[r2SCAN+rVV10] olivine-type Cd2GeO4: lattice constant a = 11.107 Å, lattice constant b = 6.573 Å, lattice constant c = 5.210 Å; vs lab value: a = 11.12, b = 6.57, c = 5.19 Å (diffraction, on the paper's own axes)
[HSE06 hybrid DFT] double perovskite La2MgTiO6: lattice constant a = 5.536 Å, lattice constant c = 9.596 Å, cell angle β = 125.14 degrees; vs lab value: a = 5.564 Å (powder XRD, on the paper's own axes)
[revPBE] oldhamite (CaS): lattice constant a = 5.768 Å; vs lab value: a = 5.686 Å (face-centred cubic)
[r2SCAN meta-GGA] cubic Au (Fm-3m, No. 225): lattice constant a = 4.125 Å; vs lab value: a = 4.07 Å (face-centered cubic, 293 K, printed as angstrom, possibly old kX scale)